The (11-20) surface plane of layered hexagonal AlN (P6_3/mmc) (6.6-Å-thick slab) was studied in DFT (PBE), where its ionisation energy equals 5.00 eV. As measured, AlN (P63mc) has an ionisation energy of 9.5 eV (air-exposed epitaxial film, unchanged after sputter and anneal, synchrotron ARUPS).
Within rev-vdW-DF2, the (11-20) surface of WC-type NbN (P-6m2) (10.2 Å film) (remark: doubtful: it includes the strain energy of another functional's geometry) is found to have an E_surf of 3.33 J m⁻².
Sn2S3Te (R-3m) was studied in PBE+D3(BJ), where its calculated E_gap (HOMO-LUMO) equals 0.059 eV.
Within PET-MAD-S 1.6+D3(BJ) (machine-learned potential), In2CS (P3m1) (remark: without LO-TO splitting) is found to have a highest optical phonon frequency at Γ of 557 cm^-1.
The (1 1 1) surface plane of Cu2O (Pn-3m) (12.1-Å-thick slab) was studied in DFT (PBEsol), where its EA equals 4.26 eV. Measurements on Cu2O (cuprite, Pn-3m) find an electron affinity of 3.2 eV.
Within DFT (r2SCAN), Pb2TeS (P4/mmm) is found to have a density ρ of 7.653 g/cm³, a mean nearest-neighbour distance of 3.146 Å, a S–neighbour distance averaged over the 6 closest atoms of 3.146 Å and a Te–neighbour distance averaged over the 6 closest atoms of 3.146 Å.
Within DFT (r2SCAN), the (0001) surface plane of SiSn (P-6m2) (7.0 Å thick hydrogen-passivated film) is found to have an EA of 3.90 eV.
TiGe3O8 (P3m1) was studied in DFT (PBEsol) (remark: doubtful), where its atomic volume equals 21.7 Å3/atom.
Within r2SCAN+rVV10, MgCdO2 (P4/mmm) (remark: doubtful: it includes the strain energy of another functional's geometry) is found to have an E_mix (ref. MgO and CdO, both Fm-3m) of 169.2 meV/atom.
Within DFT (PBEsol), Ga2AlInO6 (R3) is found to have an atomic volume of 10.1 Å3/atom.
A neutral In vacancy defect (Vac_{In}) in cubic InAs (F-43m) (32-atom cell, In-rich growth conditions) was studied in DFT (PBE), where its formation energy E_f equals 3.39 eV.
Within DFT (LDA), a two-dimensional (2D) nanosheet of SiC (P-6m2) (3 layers thick) is found to have a cleavage energy of 0.28 J m⁻².
Cu2AlInF8 (Immm) was studied in DFT (PBE), where its maximum local spin moment equals 0.065 Bohr magnetons.
The (0 1 0) surface plane of M'-YTaO4 (P2/c) (10.8-Å-thick slab) was studied in DFT (PBEsol), where its EA equals 3.49 eV.
Within MS2, P replacing Se (P_{Se}) in ScSbSeTe2 (R3m) (doped with 14.3% phosphorus) is found to have a calculated widest band gap in the vicinity of the Fermi level of 0.388 eV and a calculated E_gap (HOMO-LUMO) of 0.000 eV.
The (1 0 0) surface plane of rutile VO2 (P4_2/mnm) (9.1-Å-thick slab) was studied in DFT (r2SCAN), where its total magnetic moment per atom equals 0.33 μB per atom.
Within DFT (PBE), a two-dimensional (2D) nanosheet of In2SeS (P3m1) (3 layers thick) (remark: doubtful) is found to have an EA of 4.81 eV.
Within DFT (r2SCAN), a neutral Cu vacancy in CuAl3 (C2/m) (48-atom cell) is found to have a DOS within ~0.4 eV of EF of 0.332 states/eV per atom.
Within DFT (PBE), the (1 1 0) surface plane of L10 PtNi (5.7-Å-thick slab) (remark: doubtful: it includes the strain energy of another functional's geometry) is found to have an E_surf of 2.34 J m⁻².
SiGe4C3 (P-43m) was studied in DFT (PBE), where its calculated E_gap equals 0.00 eV.
The (0 0 1) surface plane of AgCu2Sn (Cmcm) (8.8-Å-thick slab) was studied in DFT (r2SCAN), where its work function φ equals 4.53 eV.
The (0 0 1) surface plane of α-cristobalite GeO2 (P4_12_12) (14.4-Å-thick slab) was studied in HSE06@PBE, where its EA equals 5.28 eV.
Zr2SeTe3 (P3m1) was studied in DFT (LDA), where its DOS within ~0.4 eV of EF equals 0.494 states/eV per atom.
Within DFT (PBEsol), neutral H in an interstitial position (H_{i}) in MgCdZn2O4 (Pm) (32-atom supercell, referenced to the pure elements) is found to have a formation energy E_f of 0.32 eV.